HT-lithium cobalt dioxide / rev-vdW-DF2 / G (polycrystalline average): 91.0 GPa / polycrystalline elastic modulus E: 228 GPa / polycrystalline Poisson's ratio ν: 0.253 / C11: 358 GPa / C12: 104 GPa / C13: 69.4 GPa [experimental value: shear modulus = 80 GPa (pulse-echo ultrasound), Young's modulus = 198 GPa (pulse-echo ultrasound), Poisson's ratio = 0.24 (pulse-echo ultrasound)]
half-Heusler CoHfSb (F-43m) / HSEsol / G (polycrystalline average): 100 GPa / polycrystalline elastic modulus E: 251 GPa / polycrystalline Poisson's ratio ν: 0.252 / C11: 330 GPa / C12: 87.2 GPa / C13: 87.2 GPa [experimental value: Young's modulus = 192 GPa (half-Heusler, polycrystal, spark plasma sintered, PEM)]
YAu2 (I4/mmm) / r2SCAN meta-GGA / cohesive energy: 4.56 eV/atom
Dy4GaS9Sb (Aea2) / rev-vdW-DF2 / atomic volume: 21.6 Å³ per atom [experimental value: volume = 21.73 Å³/atom (293 K, diffraction)]
sperrylite (platinum diarsenide) / r2SCAN meta-GGA / calculated bandgap energy: 0.32 eV [experimental value: band gap = 0.5 eV (ceramic, thermal gap, approximate, resistivity vs temperature)]
BNaO8Si3 (P-1) / PBE+D3 / unit cell dimension a: 6.843 Å / lattice parameter b: 7.212 Å / unit-cell parameter c: 7.467 Å / lattice angle α: 115.52 degrees / β angle: 100.68 degrees / lattice angle γ: 106.81 degrees [experimental value: a = 7.839, b = 12.373, c = 6.807 Å (triclinic feldspar, B ordered in T1o, single crystal, 300 K, C-1 setting, single-crystal X-ray diffraction, on the paper's own axes)]
L21 AlNi2Ta / BLYP / E_f: -0.46 eV/atom
chalcopyrite CGSe / BLYP / atomic volume: 24.2 Å³ per atom [experimental value: volume = 21.76 Å³/atom (293 K, diffraction)]
calcium tantalum oxynitride (CaTaO2N) (Pmc21) / RPBE / atomic volume: 12.9 Å³ per atom
tetragonal silver gallium disulfide / BLYP / atomic volume: 23.6 Å³ per atom [experimental value: volume = 21.30 Å³/atom (diffraction)]
C15 HoRh2 / HSE06 hybrid DFT / atomic volume: 17.2 Å³ per atom [experimental value: volume = 17.06 Å³/atom (diffraction)]
GeS3Sn (P21/c), on the r2SCAN+rVV10 structure / HSE06 with spin-orbit coupling / calculated minimum direct band gap: 2.33 eV [experimental value: band gap = 2.23 eV]
spinel cadmium selenochromite (Fd-3m) / r²SCAN+rVV10 / E_f: -0.83 eV/atom
LiEuPSe4 (Ama2) / LAK / E_f: -1.00 eV/atom
InBr3 (C2/m) / PBE+D3 / calculated minimum direct band gap: 2.50 eV
O8Te3Zr (Ia-3) / HSE06 hybrid DFT / calculated minimum direct band gap: 5.17 eV
NH4Cl (P-43m) / r2SCAN meta-GGA / cohesive energy: 3.24 eV/atom [experimental value: NH4Cl (solid, Pm-3m): cohesive energy = 1779.4 kJ/mol, or 3.0737 eV per atom (enthalpy of atomisation at 298 K)]
lanthanum oxide bromide (LaOBr) (P4/nmm), on the r2SCAN structure / r²SCANh / calculated minimum direct band gap: 5.17 eV [experimental value: band gap = 5.35 eV (powder, diffuse reflectance)]
barringerite (diiron phosphide) / vdW-DF3-opt2 / bulk modulus B: 219 GPa [experimental value: bulk modulus = 165 GPa (powder)]
wolframite-type indium orthotantalate / r²SCAN0 / bulk modulus B: 206 GPa [experimental value: bulk modulus = 179 GPa (wolframite)]
tetragonal ADA (monoammonium arsenate) / r²SCAN+D3 / high-frequency dielectric constant: 2.49
Co2TiSi (Fm-3m) / LAK / E_f: -0.54 eV/atom [experimental value: formation enthalpy = -245.6 kJ/mol (powder, 298 K, high-temperature direct synthesis calorimetry)]
DyGG garnet / r²SCANh / high-frequency dielectric constant: 3.70
B27-titanium monoboride / r²SCAN+rVV10 / magnetic moment: 0.00 Bohr magnetons per atom